Computed values

| formula | space group | case | method | remark | result | experiment |
|---|---|---|---|---|---|---|
| FeSi-type ruthenium monosilicide | P213 | - | HSE06 hybrid DFT | doubtful: the step to a band edge, which was taken from another method's bands, may not hold here | calculated band gap 0.6 eV | band gap = 0.31 eV (activated resistivity) |
| greenockite (cadmium(II) sulfide) | - | - | PBE0@PBE | - | calculated smallest direct gap 2.706 eV | band gap = 2.42 eV |
| ordered Ge0.25Si0.75(001) slab | P2/m | 6.7 Å film, hydrogen-capped | GGA-PBEsol | doubtful | surface energy relative to the bulk and H2 molecules 0.220 J/m² | - |
| BiSbSeTe2 | - | neutral antisite Bi on the Se sublattice in a sheet, 20-atom cell | GGA-PBEsol | doubtful | net spin moment of the cell 0.326 μB; largest spin moment on one atom 0.082 μB | - |
| zirconium(IV) sulfide(001) slab | P21/c | 6.2 Å film | GGA-PBEsol | - | electron affinity 5.2 eV | - |
| zinc-blende silicon carbide(110) slab | - | 9.2 Å film, hydrogen-capped | DFT-LDA | - | electron affinity 3.3 eV | - |
| Ti2CrN3(010) slab | Immm | 4.2 Å film | PW91 | - | net moment 0.4 μB/atom | - |
| ordered Mg0.2Zn0.8S0.8Se0.2(11-20) slab | R3m | 3.9 Å film | PBEsol+D3 | doubtful: it includes the strain energy of another functional's geometry | surface energy 0.6 J/m2 | - |
| ScGaAlN3 | Imm2 | (010) surface, 4.4 Å film | HSE06 hybrid DFT | - | calculated smallest direct gap 2.987 eV | - |
| ilmenite-type lithium tantalate | R-3 | - | GGA-PBEsol | - | mean electronic relative permittivity 4.179; long-wavelength refractive index (mean over directions) 2.044; birefringence (extraordinary less ordinary index) -0.352 | LiTaO3 (R3c): electronic permittivity = 4.75 (single crystal, at 500 nm, along c, square of index near 500 nm, not long-wavelength limit), refractive index = 2.18, size of the birefringence = 0.006 (single crystal, at 589 nm) |
| Ti6CN5(010) slab | C2/m | 9.0 Å film | GGA-PBE | - | surface energy 2.6 J/m2 | - |
| CdHg5SeS5 | Pm | - | Stillinger-Weber (force field) | - | bulk modulus 65 GPa | - |
| Al5P3As2 | Imm2 | (100) surface, 4.0 Å film | vdW-DF-cx | - | electron affinity 3.8 eV | - |
| ordered Al0.75Ga0.25As | P3m1 | - | MACE-MPA-0 (machine-learned potential) | - | volume 24 Å³/atom | - |
| Pb2Si3C5 | C2 | - | PET-OMat-S (machine-learned potential) | - | bulk modulus 154 GPa | - |
| ordered PdGe0.5Si0.5 | P4/mmm | - | GGA-PBEsol | doubtful: it includes the strain energy of another functional's geometry | energy of formation -0.4 eV/atom | - |